First-principles data

* CoNi [R-3m]: rVV10 near-Fermi-level density of states (DOS, window half-width ≈ 0.2 eV) 1.170 states/eV per atom, average band velocity magnitude at E_F 3.241 10⁵ m/s, spin polarisation in the vicinity of the Fermi level -72.90 %, largest single-site spin moment (m_max) 1.683 μ_B [lab value: CoNi (alloy, Fm-3m): ordered moment = 1.8 μB (for Co, neutron diffuse scattering)]
* h-BN [P63/mmc], +2% biaxial strain in the (0001) plane, other dimensions held: rev-vdW-DF2 (remark: doubtful) harmonic average of the effective mass of holes over crystal directions 0.969 m_0
* Pt2PdNiSi4 [Pm], -2% biaxial strain in the (100) plane: PBEsol theoretical energy band gap 0.00 eV
* KZnAs [P63/mmc]: MACE-MPA-0 (machine-learned potential) atomic volume 27.8 Å^3/atom [lab value: volume = 26.43 Å³/atom (diffraction)]
* HfMo2N3 [P-3m1]: r²SCAN atomic volume 10.6 Å^3/atom
* Hf5C3Si2 [C2/m], at 3 GPa: LDA near-Fermi-level density of states (DOS, window half-width ≈ 0.2 eV) 0.254 states/eV per atom
* In4Ga2P3As3 [Cm], +1.8% shear strain between [001] and [010]: r²SCAN average nearest-neighbor distance 2.477 angstrom, d_min(Ga–first shell) 2.376 angstrom, distance from gallium to the furthest atom in its first coordination sphere 2.483 angstrom
* CoFe [Amm2], -1% uniaxial strain along [001]: PBE distance from iron to the furthest atom in its first coordination sphere 2.471 angstrom, average strain perpendicular to the loading direction 0.292 %
* ordered Sn0.5Ge0.5O2 [P-421m]: PBE theoretical smallest valence-to-conduction band gap at the same k-point 1.048 eV
* Al4P2AsSb [R3m]: r²SCAN atomic volume 23.2 Å^3/atom
* SrBaZr2O6 [P4/mmm]: PET-OMAD-S+D3(BJ) (machine-learned potential) atomic volume 14.1 Å^3/atom
* Ca2MgZn3O6 [R3], -3% biaxial strain in the (0001) plane: PBEsol theoretical energy band gap 1.68 eV
* Li2FCl [P4/mmm]: PBEsol formation energy per atom -2.25 eV atom⁻¹
* scheelite zirconium orthogermanate, +0.75% uniaxial strain along [001]: PBEsol conduction-band effective mass 0.86 m_0
* Ge2Si5C5 [Cm]: PBE (remark: doubtful) near-Fermi-level density of states (DOS, window half-width ≈ 0.4 eV) 0.124 states/eV per atom
* rutile GeO2 [P42/mnm]: RPBE conduction-band effective mass 0.16 m_0
* RbV8O16 [P-1]: r²SCAN largest single-site spin moment (m_max) 1.390 μ_B
* Ge2ZrTiO8 [P2], +1.5% biaxial strain in the (001) plane: rigid-ion Morse (force field) atomic volume 11.6 Å^3/atom
* GaAlNAs [Pmm2], +2.25% biaxial strain in the (001) plane: PBE unit-cell edge length a 3.600 angstrom, unit-cell edge length b 3.760 angstrom, c-axis lattice parameter 4.983 angstrom, mass per unit volume 4.570 g/cm^3, average nearest-neighbor distance 2.130 angstrom, d_min(As–first shell) 2.394 angstrom
* cubic LaFeO3 [Pm-3m], at 7.5 GPa: MACE-MPA-0 (machine-learned potential) atomic volume 11.9 Å^3/atom [lab value: LaFeO3 (Pnma) at ambient pressure: volume = 12.14 Å³/atom (275 K, diffraction)]
* ScMnBC [P4mm]: MACE-MPA-0 (machine-learned potential) bulk modulus B_0 135 GPa
* NaLiTe [P4/nmm]: r²SCAN conduction-band effective mass 0.46 m_0
* Rb4HgP2 [R-3m]: PBEsol formation energy per atom -0.35 eV atom⁻¹
* Ag3NaS2 [Ibam], on the lattice of Ag3CuS2: PBEsol harmonic average of the effective mass of holes over crystal directions 0.422 m_0
* GdLaPt4 [F-43m]: PBEsol unit-cell edge length a 7.682 angstrom, mass per unit volume 15.77 g/cm^3, average nearest-neighbor distance 2.867 angstrom
* ZrRuN2 [P4/mmm]: HSE06 magnetic moment 0.07 μB per atom
* ordered WSe1.5Te0.5, sheet, +3% uniaxial strain in its plane, at right angles to a shortest lattice vector, other dimensions held: HSE06@PBE (remark: doubtful) electron affinity 3.46 eV
* TaMoC2 [P4/mmm]: r²SCAN near-Fermi-level density of states (DOS, window half-width ≈ 0.2 eV) 0.451 states/eV per atom, average band velocity magnitude at E_F 7.057 10⁵ m/s, Voigt–Reuss–Hill shear modulus 207.7 GPa, modulus of elasticity (Hill average) 517.7 GPa, second-order elastic constant C11 612.6 GPa, second-order elastic constant C12 287.2 GPa
* monoclinic caustic soda, +2% biaxial strain in the (001) plane, other dimensions held: PBE+D4 (remark: doubtful) harmonic average of the effective mass of holes over crystal directions 1.378 m_0
* Na2Mn3TaO8 [P63mc]: r²SCAN magnetic moment 0.86 μB per atom
* zinc monoxide (ZnO) [P63mc]: HSE06@PBE theoretical smallest valence-to-conduction band gap at the same k-point 2.507 eV [lab value: ZnO (wurtzite, P63mc): band gap = 3.2 eV]
* ordered Ge0.75Si0.25 [C2/m], -3% biaxial strain in the (001) plane: PBE E_strain 19.48 meV atom⁻¹, mean in-plane stress (negative in compression) -4.705 GPa